First-principles data

Formula	Symmetry	System	Theory	Remark	Result	experiment
ordered RuGe0.4Si0.6	P4/mmm	-	r2SCAN+rVV10	-	density of states within about 0.2 eV of the Fermi level 0.142 states/eV per atom	-
Br4InKRb2	P2/m	-	r²SCAN	-	lowest optical phonon at the zone centre (negative if imaginary) 25.06 cm⁻¹; mean electronic relative permittivity 2.935; long-wavelength refractive index (mean over directions) 1.713	-
MgNSSc	P4/mmm	-	DFT-LDA	-	energy of formation -1.55 eV/atom	-
La2RhSe	P4/mmm	-	HSE	-	energy of formation -1.45 eV/atom	-
La4Se3SF4	Fmm2	-	DD-r2SCANH+SOC	-	computed band gap 2.67 eV	LaFS0.25Se0.75 (alloy, P4/nmm): band gap = 2.28 eV (diffuse reflectance)
Li2MgBr4	Cmmm	-	PBE0	without LO-TO splitting	top optical phonon 335 cm-1	-
Fr2I2K2O	I4/mmm	-	r2SCAN+D3(BJ)-ATM	-	mean electron mass 0.32 m_e	-
HgS3TeZn3	P3m1	-	r2SCAN+rVV10	-	computed band gap 0.19 eV	-
Au3Ir	I4/mmm	in the unit cell of IrPt3	LDA+SOC	-	density of states within about 0.2 eV of the Fermi level 0.788 states/eV per atom; mean Fermi velocity 2.886 10⁵ m/s	-
BeCN2	I-4m2	at 5 GPa	HSE	-	computed band gap 4.95 eV	-
CaIn4BiSb	Cm	-	HSE12	doubtful: it relaxed to a cell whose proportions differ from the given one's by over 8%	volume 28.2 Å³/atom	-
Mo5Nb6W	Imm2	-	PET-MAD-S 1.6 (machine-learned potential)	-	shear modulus (Hill average) 50.58 GPa; Young's modulus (Hill average) 136.2 GPa; highest zone-centre vibration of the computed cell 206.8 cm⁻¹; energy of mixing from NbW and NbMo in the Fd-3m structure 1.342 meV/atom; Poisson's ratio (Hill average) 0.347; longitudinal speed of sound in a polycrystal 4.630 km/s	-
CrN3Sc2	I4/mmm	-	GGA-PBEsol	not the ground state	net moment 0.45 μB/atom	-
NbFe5	F-43m	at 6 GPa	PET-OMat-S (machine-learned potential)	without LO-TO splitting	top optical phonon 418 cm-1	-
ordered MnAs1.5P2.5	P1	-	SevenNet-l3i5 (machine-learned potential)	-	volume 16.2 Å³/atom	-
bismuth copper oxytelluride	P4/nmm	-	r²SCAN	-	elastic constant C44 17.98 GPa; Poisson's ratio (Hill average) 0.342; longitudinal speed of sound in a polycrystal 3.550 km/s; transverse speed of sound in a polycrystal 1.739 km/s; elastic Debye temperature 215.7 K	-
3R graphite (carbon)	-	biaxial ε∥ = -2.4%, (0001) plane	r2SCAN+rVV10	-	strain normal to the (0001) plane -0.624 %	-
molybdenum borocarbide	Amm2	-	GGA-PBEsol	-	energy of formation 0.00 eV/atom	-
Ge2BiGaTe5	Cm	-	optB88-vdW	-	computed smallest direct gap 0.638 eV	-
BaZnF4	Cmcm	-	MS-B86bl	-	computed band gap 4.89 eV	-
Ag2CdPt	P4mm	-	MS0	-	density of states within about 0.2 eV of the Fermi level 0.281 states/eV per atom; mean Fermi velocity 10.49 10⁵ m/s	-
RuTaVW	P4mm	-	MACE-MPA-0 (machine-learned potential)	-	volume 15.5 Å³/atom	-
Rh3Ta	P63/mmc	in the unit cell of WRh3	GGA-PBEsol	-	lowest optical phonon at the zone centre (negative if imaginary) 112.0 cm⁻¹	-
FeLu3Sb	Pm-3m	-	HSE	without LO-TO splitting	top optical phonon 181 cm-1	-